When TiV3 [Cmcm] is calculated with PET-OMat-S (machine-learned potential), the volume per atom is 14 Å3/atom.

When NbAu4 [No. 87] is calculated with DFT-LDA, the near-Fermi-level density of states (DOS, window half-width ≈ 0.2 eV) is 0.916 states/eV per atom.

When 4H-SiC [No. 186] (P = 15 GPa) is calculated with hybrid DFT (HSE06), the computed minimum direct band gap is 4.446 eV. Experiment gives SiC (3C, F-43m) at ambient pressure a smallest direct gap of 6.0 eV (298 K).

We ran DFT (r2SCAN) on zincblende HgTe (P = 1 GPa) and found that its lattice constant a is 6.527 Å, its calculated density is 7.841 g/cc, its mean NN distance is 2.826 Å, its minimum first-shell coordination distance d_min of Hg is 2.826 Å, its d_max from Hg to its first coordination shell is 2.826 Å and its volumetric strain is -2.320 %. As measured, HgTe (F-43m) at ambient pressure has a = 6.46 Å and a density of 8.17 g/cm³.

When Hf2N2O [No. 139] is calculated with DFT (r2SCAN), the computed energy band gap is 2.3 eV.

When CaAuZn2Sn [No. 107] is calculated with HISS, the computed energy band gap is 0.0 eV.

We ran BEEF-vdW on RuNiCu [No. 99] and found that its volume per atom is 13 Å3/atom.

When SrAu2Al [R-3m] is calculated with DFT (r2SCAN), the near-Fermi-level density of states (DOS, window half-width ≈ 0.2 eV) is 0.410 states/eV per atom, the average Fermi velocity is 8.114 10⁵ m/s, the direction-averaged Drude plasma frequency is 6.083 eV, the in-plane Drude plasma frequency is 7.239 eV, the orientation-averaged ρλ product is 13.16 10⁻¹⁶ Ω m² and the resistivity–mean free path product in the basal plane is 9.496 10⁻¹⁶ Ω m².

When NiAsSe [No. 31] is calculated with DFT-LDA, the volume per atom is 16 Å3/atom. Experiment gives NiAsSe (P213) a volume of 16.66 Å³/atom (diffraction).

When PdSeO3 [No. 11] (under biaxial strain of -2.4% in the (001) plane) is calculated with r2SCAN0, the computed minimum direct band gap is 4.102 eV.

We ran PET-OMAD-S (machine-learned potential) on CaSr2Sb2 [No. 164] and found that its c44 is 20.39 GPa, its Poisson's ratio (Voigt–Reuss–Hill average) is 0.293, its aggregate compressional wave velocity V_P is 3.541 km/s, its transverse wave speed c_T in a polycrystalline solid is 1.918 km/s and its Debye temperature (elastic) is 194.1 K.

When CaSr3S4 [P4/mmm] is calculated with DFT (PBEsol), the volume per atom is 26 Å3/atom.

We ran WC on CsLiZnO2 [P3m1] and found that its computed minimum direct band gap is 2.000 eV.

We ran DFT (PBEsol) on FrPtCl6 [No. 166] and found that its volume per atom is 29 Å3/atom.

We ran DFT (PBEsol) on IrAg2In3 [No. 10] and found that its computed energy band gap is 0.0 eV.

When Ga7N3Sb2As2 [No. 1] is calculated with DFT (PBEsol), the formation enthalpy is -0.1 eV atom⁻¹.

When Be2Cd2S3Te [No. 160] is calculated with DFT (r2SCAN), the formation enthalpy is -0.7 eV atom⁻¹.

When Heusler HfNi2Ga is calculated with WC, the computed energy band gap is 0.0 eV.

When YSc5Se3S3 [No. 8] is calculated with DFT-LDA, the near-Fermi-level density of states (DOS, window half-width ≈ 0.4 eV) is 0.358 states/eV per atom.

We ran DFT (PBEsol) on Mn3Pd2 [No. 123] (remark: not the ground state; doubtful) and found that its calculated density is 9.204 g/cc, its mean NN distance is 2.604 Å, its lattice constant a is 2.846 Å, its lattice constant c is 16.82 Å and its mean first-shell distance at the Pd site is 2.772 Å.

We ran DFT (PBEsol) on HfTaCSb [P63mc] and found that its c33 is 303.7 GPa, its c44 is 135.6 GPa, its Poisson's ratio (Voigt–Reuss–Hill average) is 0.268, its aggregate compressional wave velocity V_P is 4.900 km/s, its transverse wave speed c_T in a polycrystalline solid is 2.758 km/s and its Debye temperature (elastic) is 361.4 K.

We ran hybrid DFT (HSE06) on GeHf2SiSb2 [No. 115] (in the GeNb2SiSb2 lattice) and found that its computed energy band gap is 0.0 eV.

We ran PET-OMAD-S (machine-learned potential) on W3Ta4Mo5 [No. 44] and found that its bulk modulus B is 242 GPa.

We ran PET-MAD-S 1.6+D3(BJ) (machine-learned potential) on Cu2ZnSiSeSTe2 [No. 8] and found that its formation enthalpy is -0.4 eV atom⁻¹.

When WPd3 [I4/mmm] (+2% uniaxial strain along [110], other dimensions held) is calculated with DFT (r2SCAN) (remark: without LO-TO splitting), the highest phonon wavenumber at q = 0 (without LO–TO splitting) is 226 1/cm.

When rutile MgF2 is calculated with DFT (PBEsol), the volume per atom is 11 Å3/atom. As measured, it has a volume of 10.73 Å³/atom (diffraction).

We ran DFT (PBEsol) on ZrCoZn [No. 63] and found that its bulk modulus B is 156 GPa.

We ran PET-MAD-S 1.6 (machine-learned potential) on MgZn3S4 [No. 215] and found that its volume per atom is 20 Å3/atom.

We ran DFT (r2SCAN) on α-SnS [No. 62] ([001] axis strained uniaxially by +1%) and found that its min. optical phonon freq. at Γ (imag. as negative) is 38.36 1/cm, its average lattice thermal conductivity at 300 K is 2.690 W m-1 K-1 and its lattice thermal conductivity (κ_xx + κ_yy + κ_zz)/3 at 300 K with one isotope per element is 2.768 W m-1 K-1. Experimentally, unstrained SnS (Pnma) has a thermal conductivity of 1.918 W/(m K) (polycrystal, 99% dense, 323 K, total conductivity from thermal diffusivity).

When Y3GeC [No. 221] is calculated with DFT (PBEsol), the near-Fermi-level density of states (DOS, window half-width ≈ 0.4 eV) is 0.409 states/eV per atom and the highest zone-center phonon frequency of the computed cell is 517.2 1/cm.

When MgZnRh2N2 [No. 123] is calculated with PET-OMAD-S (machine-learned potential), the Hill shear modulus is 81.62 GPa, the Young's modulus E in the Hill approximation is 212.4 GPa, the c11 is 238.2 GPa, the c12 is 99.12 GPa, the c13 is 97.20 GPa and the c33 is 691.2 GPa.

We ran DFT (r2SCAN) on Nb3Au2 [I4/mmm] (-1.2% biaxial strain in the (001) plane) and found that its volume per atom is 17 Å3/atom. In experiments on unstrained Nb3Au2 (I4/mmm), the volume is 17.34 Å³/atom (diffraction).